compound & symmetry & system & theory & remark & result & expt. \\
\hline
ordered Sn0.5Ge0.25Si0.25O2 & Imm2 & - & GGA-PBEsol & - & polycrystalline transverse sound velocity 3.970 km s⁻¹; θ_D^el 604.4 K & - \\
ordered Cd0.5Hg0.5Se & P3m1 & neutral Cd_Hg (site 2 of 3), 36-site supercell, all Δμ = 0 relative to the elemental phases & r2SCAN+D4 & - & formation energy -1.02 eV & - \\
Mg4SnSb & P4/mmm & (101) surface, 15.7 Å film & HSE & doubtful: it includes the strain energy of another functional's geometry & surface energy γ 0.47 J m-2 & - \\
Ba2LaTaO6 & R-3 & - & HSE & - & computed maximum bandgap in the neighbourhood of the Fermi energy 5.076 eV; computed E_LUMO − E_HOMO 5.076 eV & - \\
RbH2SeI & Pmma & S_I, sublattice concentration 1/8 & HSE & - & computed maximum bandgap in the neighbourhood of the Fermi energy 3.183 eV; total spin moment per cell 1 μ_B; maximum local spin moment 0.132 μ_B & - \\
ordered W0.5Mo0.5 & R3 & neutral W_Mo (14-fold site), calculated in a cell of 32 atoms & LDA & - & N(E) within ~0.4 eV of E_F 0.552 states/eV per atom & - \\
Ti4CoCu3 & I4mm & neutral V_Ti (site 2 of 3), calculated in a cell of 32 atoms & r2SCAN+rVV10 & - & N(E) within ~0.4 eV of E_F 0.866 states/eV per atom & - \\
Ag7Cu3 & P4/mmm & - & GGA-PBEsol & - & softest optical mode frequency at q = 0 (negative if unstable) 43.15 cm^-1 & - \\
double perovskite Sr2CoNbO6 & Fm-3m & neutral Li_i, calculated in a cell of 40 atoms & r2SCAN+rVV10 & - & total spin moment per cell 15 μ_B; maximum local spin moment 3.009 μ_B & - \\
In2Ga4Te3SSe2 & Cm & - & r2SCAN+D3(BJ) & - & m_e* 0.29 mₑ & - \\
Mg5AgIn4 (110) surface & P4/mmm & t_film = 9.2 Å & r²SCAN & - & average nearest-neighbor distance 3.026 Å; geometric slab thickness excluding atomic radii 7.272 Å; minimum distance between any two atoms 2.760 Å & - \\
NiCo2Pd & P3m1 & - & HSE & - & average volume per atom 12.8 A^3/atom & - \\
Ba5TaN4F2 & Cm & P_N (4-fold site), sublattice concentration 1/12 & r²SCAN & - & N(E) within ~0.4 eV of E_F 0.237 states/eV per atom & - \\
ceria (CeO2) & Fm-3m & (110)-oriented surface, t_film = 9.5 Å & HISS & - & computed min. direct gap 3.930 eV & bulk CeO2 (cubic fluorite, Fm-3m): smallest direct gap = 3.27 eV (powder, UV-vis absorption) \\
InSbSe3 & Cmc21 & two-dimensional (2D) nanosheet, 1-layer-thick film & HISS & - & computed min. direct gap 1.723 eV; orientationally averaged effective hole mass (harmonic average) 0.319 mₑ & bulk InSbSe3 (Pnma): band gap = 0.92 eV (optical measurement) \\
Mg2IrSi2 (100) surface & P4/mbm & t_film = 12.4 Å & HSE & doubtful: it includes the strain energy of another functional's geometry & surface energy γ 1.81 J m-2 & - \\